monoclinic Pb1 Rh6 Sn1 (Cm)
functional: HSE
remark: doubtful: it includes the strain energy of another functional's geometry
formation enthalpy: -0.26 eV atom⁻¹

monoclinic K4 Se4 Th1 (C2/m)
functional: HSE03
compression modulus: 19 GPa

rock-salt InN (Fm-3m)
functional: GGA-PBEsol
a: 4.650 Å
mass per unit volume: 8.510 g/cm^3
nearest-neighbor distance averaged over all atoms: 2.325 Å
shortest In nearest-neighbour distance: 2.325 Å
maximum first-shell In–neighbour separation r_max: 2.325 Å
measured: InN (hexagonal, P63mc): density 6.88 g/cm³ (298 K)

hexagonal Sn1 Ti2 (P6_3/mmc)
functional: r2SCAN+SOC
cell volume per atom: 18.1 Å3/atom
measured: volume 17.81 Å³/atom (diffraction)

hexagonal Mg2 Mo1 N4 W1 (P-6m2)
functional: SevenNet-0 (machine-learned potential)
compression modulus: 268 GPa

triclinic C4H8N10O8 (P-1), (010) in-plane biaxial strain of -0.8%
functional: HSE06+D3(BJ)
computed VBM–CBM gap: 3.69 eV

Pb2HgS2Te (I-4m2)
functional: LDA
remark: doubtful: it includes the strain energy of another functional's geometry
formation enthalpy: -0.18 eV atom⁻¹

monoclinic Sb2 Se3 Sn3 Te3 (C2/m)
functional: r²SCAN
formation enthalpy: -0.20 eV atom⁻¹

triclinic Cl1 I1 P1 Sb1 Sr4 (P-1), P-1-ordered
functional: SevenNet-l3i5+D3(BJ) (machine-learned potential)
GH: 12.86 GPa
aggregate Young's modulus Y (VRH): 33.54 GPa
largest normal-mode wavenumber at the simulation cell's Brillouin-zone center: 234.2 cm⁻¹
relative energy E_rel (reference: P2/m ordering): -3.053 meV atom⁻¹
VRH Poisson's ratio: 0.304
polycrystalline P-wave velocity: 3.370 km/s

CoNi2InSb (P3m1), on the lattice of PdNi2InSb
functional: r²SCAN
DOS near EF (about ±0.2 eV): 0.792 states/eV per atom
GH: 43.60 GPa
aggregate Young's modulus Y (VRH): 113.9 GPa
c11: 175.1 GPa
c12: 103.5 GPa
c13: 43.39 GPa

tetragonal Au4 La1 Pb3 (P4/mmm)
functional: HISS
cell volume per atom: 25.6 Å3/atom

orthorhombic Cl1 Sc1 Te1 (Pmmn)
functional: LDA
formation enthalpy: -1.71 eV atom⁻¹

orthorhombic Hf1 Ta3 Zr4 (Cmmm)
functional: MS-PBEl
DOS near EF (about ±0.2 eV): 1.489 states/eV per atom

cubic N4 Nb3 Zr1 (Pm-3m)
functional: PET-MAD-S 1.6 (machine-learned potential)
formation enthalpy: -1.32 eV atom⁻¹

LaFeSi (P4/nmm), -1.5% biaxial strain in the (100) plane
functional: optB88-vdW
computed VBM–CBM gap: 0.00 eV

Hf7AlN2 (Fm-3m)
functional: HSE
VRH Poisson's ratio: 0.324
polycrystalline P-wave velocity: 4.450 km/s
polycrystalline shear wave velocity: 2.269 km/s
Debye temperature from elastic wave velocities: 290.2 K

tetragonal As1 Ba2 Cd2 F2 Sb1 (P4mm), in the Ba2Zn2AsSbF2 lattice
functional: HSE
computed VBM–CBM gap: 1.37 eV

tetragonal C1 Ge2 Mn2 Zr2 (I4/mmm)
functional: r²SCAN
remark: doubtful
softest optical mode frequency at q = 0 (negative if unstable): 109.9 cm⁻¹

orthorhombic Nb3 O9 Pb2 Sn1 (Cmmm)
functional: LDA (VWN)
DOS near EF (about ±0.4 eV): 0.369 states/eV per atom

triclinic C8H24Cl2AuN4O8 (P-1)
functional: PBEsol+D3(BJ)
DOS near EF (about ±0.4 eV): 0.060 states/eV per atom

MgLa3N (Pmmm)
functional: HSE
softest optical mode frequency at q = 0 (negative if unstable): 54.71 cm⁻¹

monoclinic C4H4O2 (P2_1)
functional: HSE06+BSE
ground-state direct-exciton binding energy: 3.007 eV
EX (lowest bright state): 3.443 eV

tetragonal C1 N3 V1 Zr3 (P4/mmm), in the Zr3HfCN3 lattice
functional: HSE
computed VBM–CBM gap: 0.00 eV

monoclinic ordered WSe0.75Te1.25 (Cm)
functional: r2SCAN+rVV10
me*: 0.50 mₑ

rhombohedral Rb1 Se2 Tm1 (R-3m)
functional: SevenNet-l3i5 (machine-learned potential)
softest optical mode frequency at q = 0 (negative if unstable): 58.65 cm⁻¹

orthorhombic Ga2 La1 Mg5 (Immm)
functional: SevenNet-0 (machine-learned potential)
GH: 15.79 GPa
aggregate Young's modulus Y (VRH): 41.89 GPa
VRH Poisson's ratio: 0.327
polycrystalline P-wave velocity: 4.151 km/s
polycrystalline shear wave velocity: 2.107 km/s
Debye temperature from elastic wave velocities: 246.0 K

orthorhombic As1 O8 Sb1 Sc2 (Cmmm)
functional: SevenNet-0 (machine-learned potential)
remark: without LO-TO splitting
highest optical phonon frequency at Γ: 758 cm⁻¹

Ca4Ag4Bi3Sb (I4mm)
functional: GGA-PBEsol
softest optical mode frequency at q = 0 (negative if unstable): 19.48 cm⁻¹

orthorhombic Ga6 Mn1 Ni5 (Immm)
functional: PET-OMat-S (machine-learned potential)
remark: not the ground state
cell volume per atom: 12.4 Å3/atom

PdSn4 (Ccce), +3% biaxial strain in the (001) plane
functional: GGA-PBEsol
mean in-plane stress (negative in compression): 2.231 GPa

rhombohedral Ag1 Se2 Y1 (R-3m)
functional: WC
remark: doubtful: it includes the strain energy of another functional's geometry
formation enthalpy: -1.24 eV atom⁻¹

tetragonal As2 Nb1 Si2 Zr1 (P4mm)
functional: MS-PBEl
cell volume per atom: 17.0 Å3/atom